DFT results

hexagonal RbLuS$_{2}$ (P6$_{3}$/mmc, hexagonal)
functional: r2SCAN meta-GGA
volume: 26 Å³/atom
measured: RbLuS2 (R-3m): volume = 26.25 Å³/atom (293 K, diffraction)

hexagonal NaLaAsH (P-6m2, hexagonal)
functional: DFT (PBE)
volume: 20 Å³/atom